{"formula": "Mg2SiO4", "sg": "Cmc21", "case": "at 10 GPa", "xc": "PBE0", "volume per atom [Å³/atom]": 8.2, "measured": "Mg2SiO4 (Pnma) at ambient pressure: volume = 10.34 Å³/atom (diffraction)"}
{"formula": "chalcopyrite AlCuSe2", "xc": "PET-OMat-S (machine-learned potential)", "volume per atom [Å³/atom]": 22.2, "measured": "volume = 21.54 Å³/atom (diffraction)"}
{"formula": "ordered ZnGa1.5Al0.5O4", "sg": "No. 166", "case": "+3% biaxial strain in the (0001) plane, other dimensions held", "xc": "DFT (r2SCAN)", "remark": "doubtful: two programs disagree under PBEsol", "strain energy E_s [meV/atom]": 25.94}
{"formula": "AuPt5", "sg": "No. 123", "case": "at 10 GPa", "xc": "TM", "volume per atom [Å³/atom]": 14.9}
{"formula": "HfRuCoSi", "sg": "F-43m", "xc": "MACE-MPA-0 (machine-learned potential)", "heat of formation [eV per atom]": -0.60}
{"formula": "SnCN2", "sg": "P63/mmc", "xc": "DFT (r2SCAN)", "density of electronic states g(E) within roughly 0.2 eV on either side of the Fermi level [states/eV per atom]": 0.038}
{"formula": "CoRuZrSc", "sg": "No. 99", "case": "+1.2% biaxial strain in the (100) plane", "xc": "DFT (r2SCAN)", "density of electronic states g(E) within roughly 0.2 eV on either side of the Fermi level [states/eV per atom]": 0.409, "Fermi velocity averaged over the Fermi surface [10⁵ m/s]": 3.405, "strain energy E_s [meV/atom]": 4.761, "average in-plane normal stress (+ tensile, − compressive) [GPa]": 3.715}
{"formula": "BaPdBiO6", "sg": "P312", "xc": "rev-vdW-DF2", "density of electronic states g(E) within roughly 0.2 eV on either side of the Fermi level [states/eV per atom]": 0.983}
{"formula": "AlPrO3", "sg": "No. 167", "xc": "hybrid DFT (HSE06)", "remark": "doubtful", "calculated energy band gap [eV]": 4.71}
{"formula": "YLuCu2Te4", "sg": "P2/m", "xc": "r²SCAN+D3(BJ)-ATM", "orientationally averaged effective hole mass (harmonic average) [m₀]": 0.327}
{"formula": "TaVSi2Sb2", "sg": "P4mm", "xc": "hybrid DFT (HSE06)", "elastic modulus C33 [GPa]": 297.0, "elastic modulus C44 [GPa]": 124.7, "ν_VRH": 0.187, "polycrystalline P-wave velocity [km/s]": 5.995, "transverse wave speed c_T in a polycrystalline solid [km/s]": 3.719, "Debye temperature (elastic) [K]": 474.8}
{"formula": "AlMn", "sg": "No. 221", "case": "+1% biaxial strain in the (111) plane", "xc": "DFT (r2SCAN)", "lowest optical-branch frequency at the BZ center (negative for an imaginary mode) [cm^-1]": 294.5}
{"formula": "ScNbO4", "sg": "I41/a", "xc": "PET-OMAD-S (machine-learned potential)", "volume per atom [Å³/atom]": 10.8}
{"formula": "NaKRbAs", "sg": "No. 186", "xc": "r²SCAN0", "calculated E_g (direct) [eV]": 1.508}
{"formula": "Ti4Ga3", "sg": "P6/mmm", "xc": "PET-MAD-S 1.6 (machine-learned potential)", "volume per atom [Å³/atom]": 15.5}
{"formula": "H4SnNBr3", "sg": "No. 146", "xc": "hybrid DFT (HSE06)", "lowest optical-branch frequency at the BZ center (negative for an imaginary mode) [cm^-1]": 37.03}